Ca2PtAu in Amm2 by rev-vdW-DF2 -> volume 24.0 Å³ per atom
rhombohedral GaSF in R3m, rhombohedral, at 6 GPa by r2SCAN+D3(BJ) (remark: without LO-TO splitting) -> highest zone-center phonon frequency 653 cm⁻¹
cubic NaIr₂ in Fd3̄m, cubic by GGA-PBEsol -> lowest optical phonon at the zone centre (negative if imaginary) -70.75 cm⁻¹
tetragonal ordered CuS₀.₅Te₀.₅ in P4̄m2, tetragonal, +1.6% biaxial strain in the (100) plane by GGA-PBEsol -> density of states within about 0.2 eV of the Fermi level 0.625 states/eV per atom, mean Fermi velocity 4.700 10⁵ m/s, Drude plasma energy (mean over directions) 4.784 eV, resistivity times mean free path, ρλ (mean over directions) 12.43 10⁻¹⁶ Ω m², energy relative to the unstrained cell 2.856 meV/atom, mean in-plane stress, positive in tension 1.252 GPa
trigonal SnMoS₂Se₂ in P3m1, trigonal by TASK -> density of states within about 0.4 eV of the Fermi level 0.298 states/eV per atom
monoclinic ordered WSi₀.₇₅Ge₀.₂₅ in C2/m, monoclinic, on the lattice of Ti4Si3Ge by optB86b-vdW -> calculated band gap 0.00 eV
orthorhombic ordered Sn₀.₁₂₅Si₀.₈₇₅ in Amm2, orthorhombic, +1.5% uniaxial strain along [001] by r²SCAN -> lowest optical phonon at the zone centre (negative if imaginary) 68.16 cm⁻¹, mean lattice thermal conductivity at 300 K 49.80 W/(m K), mean lattice thermal conductivity at 300 K with a single isotope of each element 55.31 W/(m K)
Ga2GeS in I-42d, at 4 GPa by HSE06 (remark: without LO-TO splitting) -> highest zone-center phonon frequency 316 cm⁻¹
Zn2Sn2Bi3As in C2 by LAK -> density of states within about 0.2 eV of the Fermi level 0.026 states/eV per atom
tetragonal TiCoPtAl in I4̄m2, tetragonal by EAM (force field) (remark: doubtful: it relaxed to a cell whose proportions differ from the given one's by over 8%) -> lowest optical phonon at the zone centre (negative if imaginary) 144.3 cm⁻¹
Sc3In2AlN6 in P-3m1 by GGA-PBEsol -> mean electron effective mass 0.58 electron masses
rhombohedral In₃Te₄ in R3̄m, rhombohedral by HISS+SOC -> density of states within about 0.2 eV of the Fermi level 0.173 states/eV per atom
SnMoS4 in R3m by r2SCAN+D3(BJ) -> calculated smallest direct gap 1.187 eV
NaLa2RuO6 in C2/m by LAK (remark: not the ground state) -> largest spin moment on one atom 2.194 μB [measured: NaLa2RuO6 (monoclinic double perovskite, P21/c): ordered moment 1.87 μB (for Ru, 4 K, neutron powder diffraction)]
KSeO2Cl in P21/m by r²SCAN -> formation energy -1.29 eV per atom
tetragonal Ba₂TlSbO₆ in I4/m, tetragonal by LDA (remark: without LO-TO splitting) -> highest zone-center phonon frequency 706 cm⁻¹
paramontroseite VO2 in Pnma, -2.4% biaxial strain in the (010) plane by optB86b-vdW+SOC -> calculated band gap 0.00 eV [measured: unstrained VO2 (monoclinic, P21/c): optical gap 0.62 eV (semiconducting phase, just below the 340 K transition, optical measurements)]
tetragonal Ag₂As in P4/nmm, tetragonal by HSE06 (remark: doubtful: it includes the strain energy of another functional's geometry) -> formation energy 0.13 eV per atom
tetragonal ordered Sr₀.₈Ca₀.₂S in I4/mmm, tetragonal by r2SCANh -> calculated band gap 3.48 eV
cubic mercuric telluride (HgTe) in F4̄3m, cubic by LDA -> volume 33.6 Å³ per atom [measured: volume 33.50 Å³/atom (diffraction)]
hexagonal Cu₆Ge₂S in P6̄2m, hexagonal by MS-PBEl -> density of states within about 0.2 eV of the Fermi level 0.293 states/eV per atom
KRuF6 in P312 by SevenNet-0 (machine-learned potential) (remark: without LO-TO splitting) -> highest zone-center phonon frequency 619 cm⁻¹
ScTiCu in P4/nmm by HISS -> volume 17.5 Å³ per atom
monoclinic Zr₂HfNbSe₈ in C2/m, monoclinic, +1% biaxial strain in the (100) plane by r2SCAN+rVV10 -> density of states within about 0.4 eV of the Fermi level 0.344 states/eV per atom, energy relative to the unstrained cell 1.341 meV/atom, mean in-plane stress, positive in tension 0.854 GPa
MgHg2ZnSe4 in P-42m by PET-OMat-S (machine-learned potential) -> shear modulus (Hill average) 17.24 GPa, Young's modulus (Hill average) 45.87 GPa, elastic constant C11 59.59 GPa, elastic constant C12 38.23 GPa, elastic constant C13 38.35 GPa, elastic constant C33 56.74 GPa
tetragonal KAgC₂ in P4/mmm, tetragonal by r2SCAN+SOC -> calculated band gap 2.52 eV
monoclinic In₄AlBi₃Sb₂ in C2, monoclinic by SevenNet-0 (machine-learned potential) -> transverse speed of sound in a polycrystal 1.303 km/s, elastic Debye temperature 130.5 K
hexagonal titanium monoarsenide (TiAs) in P6̄m2, hexagonal, -3% biaxial strain in the (0001) plane by r²SCAN -> strain normal to the (0001) plane 1.890 %
TaNi5 in P-62m, -4.5% uniaxial strain along [0001], other dimensions held by HSE06 -> lowest optical phonon at the zone centre (negative if imaginary) 153.1 cm⁻¹
rhombohedral NaAlPb₂O₆ in R3, rhombohedral, on the lattice of NaFePb2O6 by HSE06 -> calculated band gap 1.11 eV
trigonal MgZn₂SeTe₂ in P3m1, trigonal by GGA-PBEsol -> mean electron effective mass 0.10 electron masses
rhombohedral VNbMoP₃ in R3, rhombohedral, +0.8% biaxial strain in the (0001) plane by HSE06 (remark: without LO-TO splitting) -> highest zone-center phonon frequency 426 cm⁻¹